Calculations on the In(Sn) defect in CaLa2CSn (No. 10) (1 in 6) with MACE-MPA-0 (machine-learned potential) yield a ΔE_sub of 0.94 eV.
Calculations on the V(Au)^{×} defect (8-fold site) in Y4Au3Zn (No. 123) (32-atom cell, from the pure elements) with BEEF-vdW (remark: doubtful: it includes the strain energy of another functional's geometry) yield a formation energy of 2.09 eV.
With DFT-LDA, we obtain for the (100) face of Hf2Zn (No. 139) (11.2 Å film) a work function φ of 3.90 eV.
With HSE06 hybrid DFT, we obtain for BaAuIn3 (No. 107) a calculated electronic band gap of 0.00 eV.
With DFT (PBEsol), we obtain for the (010) surface of Fr2Zn2Te3 (C2/m) (4.5 Å film) (remark: doubtful: the cells may differ in a second way, such as a distortion that only some of them made, so their differences needn't come from the stated change) an ionization potential of 4.39 eV.
With rVV10, we obtain for a two-dimensional structure of Ta2WMo2S10 (No. 8) (1 layer) a density of states within about 0.2 eV of the Fermi energy of 0.380 states/eV per atom.
With PBEsol+DMFT, we obtain for the (11-20) surface of dhcp FeH (P63/mmc) (3.9 Å film) a maximum long-time d-shell magnetic moment in the paramagnetic phase of 2.540 Bohr magnetons and a largest unscreened (instantaneous) d-shell local moment of 2.718 Bohr magnetons.
Calculations on Ag2GeS3 (No. 9) with TPSSh yield a calculated electronic band gap of 1.31 eV. When Ag2GeS3 (Cmc21) is measured, the band gap is 1.98 eV (optical absorption edge).
With MACE-MPA-0 (machine-learned potential), we obtain for Mo substituting for V in L10 VIr (P4/mmm) (1 in 16) a ΔE_sub of 0.53 eV.
Calculations on the V(C)^{×} defect in HfZr4C4 (No. 87) (36-atom cell, from the pure elements) with r2SCAN+SOC (remark: doubtful: it includes the strain energy of another functional's geometry) yield a formation energy of 2.30 eV.
With HSE06 hybrid DFT, we obtain for a neutral Hf vacancy (3-fold site) in Hf4ZnN2 (P21/m) (28-atom cell) a density of states within about 0.4 eV of the Fermi energy of 0.303 states/eV per atom.
Calculations on a two-dimensional structure of WMoS2Se2 (No. 12) (2 layers) with rVV10 yield an EA of 4.63 eV.
Calculations on the (110) face of Au8Ag (No. 139) (18.3 Å film) with WC (remark: doubtful: it includes the strain energy of another functional's geometry) yield a surface energy γ of 1.14 J m-2.
Calculations on the V(Ge)^{×} defect in HfGeO4 (No. 125) (48-atom cell) with DFT (PBEsol) yield a net μ_spin per cell of 4 Bohr magnetons and a maximum atom-resolved spin moment of 0.669 Bohr magnetons.
Calculations on Ti substituting for In in Ag2InBSe4 (I-4) (1 in 4) with r2SCAN meta-GGA yield a net μ_spin per cell of 1 Bohr magnetons and a maximum atom-resolved spin moment of 0.866 Bohr magnetons.
Calculations on Sr2Ag2ZrSe2S3 (No. 12) with r2SCAN meta-GGA yield a V/N of 23.8 Å^3/atom.
Calculations on YAu8Al2 (No. 12) with r2SCAN meta-GGA yield a lattice parameter a of 13.99 angstrom, a unit cell dimension b of 4.256 angstrom and a lattice constant c of 7.563 angstrom.
With HISS, we obtain for the (001) face of Mg2CuAs2O8 (No. 2) (6.2 Å film) a net magnetic moment μ of 0.08 μB/atom.
With optB88-vdW, we obtain for Sr8Ag (No. 139) a density of states within about 0.2 eV of the Fermi energy of 1.013 states/eV per atom.
With r2SCAN+SOC, we obtain for the (010) face of Sc6GeS5 (No. 12) (5.5 Å film) a surface energy γ of 1.13 J m-2.
With Stillinger-Weber (force field), we obtain for Cd2HgSSe2 (No. 119) a C44 of 33.23 GPa, a Poisson's ratio from the Hill-averaged bulk and shear moduli of 0.276, a speed of sound (longitudinal, polycrystalline) of 3.855 km/s, a transverse elastic wave velocity in the polycrystal of 2.146 km/s and an elastic Debye temperature θ_D of 237.5 K.
Calculations on the Ag(Ni)^{×} defect (site 1 of 3) in La2Ni4AgP3 (No. 115) (30-atom cell) with HSE06 hybrid DFT yield a density of states within about 0.4 eV of the Fermi energy of 0.300 states/eV per atom.
Calculations on a two-dimensional structure of AlPSe3 (No. 146) (1 layer) with HSE06+D3(BJ) (remark: doubtful) yield an EA of 3.54 eV.
With SevenNet-l3i5 (machine-learned potential), we obtain for the Hf(Ti) defect in Ti2IrRhCo2Al2 (No. 115) (1 in 8) a ΔE_sub of 0.26 eV.